Simulation summary

HSE06 gives cubic HfTa3CN3 (space group Pm-3m, no. 221) a min. optical phonon freq. at Γ (imag. as negative) of 104.0 cm^-1.

PBEsol gives monoclinic BaAgBiSe3 (space group P21/m, no. 11) a calculated energy band gap of 0.8 eV.

HSE06 predicts that Ti2V3C4 (space group C2/m) (at 4 GPa) has a cell volume per atom of 10 A^3/atom.

HSE06 gives orthorhombic AlGa4N3O3 (space group Pmm2, no. 25) a cell volume per atom of 12 A^3/atom.

LDA (VWN) gives tetragonal WRuIr2 (space group I4/mmm, no. 139) an average DOS within approximately ±0.2 eV of the Fermi level of 0.700 states/eV per atom and an avg. Fermi velocity vF of 4.621 10⁵ m/s.

r2SCAN gives Cd2Zn3S5 (space group Imm2) a cell volume per atom of 22 A^3/atom.

MACE-MPA-0+D3(BJ) (machine-learned potential) predicts that orthorhombic Mg2SiO4 (space group Cmc21, no. 36) has an enthalpy of formation of -2.9 eV/atom. When Mg2SiO4 (Pnma) is measured, the formation enthalpy is -2174 kJ/mol (298 K).

PBEsol predicts that orthorhombic Sc3AlAsS3 (space group Immm, no. 71) has a cell volume per atom of 18 A^3/atom.

B3LYP+SOC predicts that orthorhombic La2O3 (space group Pnma, no. 62) has a calculated energy band gap of 4.3 eV. As measured, La2O3 (P-3m1) has a band gap of 5.5 eV (optical edge).

HSE06 predicts that orthorhombic NbRuIrCo (space group Pmmm, no. 47) (ε_biax = +1.6% in the (001) plane, all other strains zero) (remark: without LO-TO splitting) has a highest-frequency Γ mode without LO–TO splitting of 214 cm^-1.

PBEsol+D3(BJ) predicts that InGaPAs (space group R3m) (remark: doubtful: it includes the strain energy of another functional's geometry) has an enthalpy of formation of -0.2 eV/atom.

BEEF-vdW predicts that tetragonal Ni2CuSn (space group I-4m2, no. 119) has an in-plane ρ0 × λ (⊥ c) of 7.917 10⁻¹⁶ Ω m² and a c-axis resistivity–mean free path product of 7.366 10⁻¹⁶ Ω m².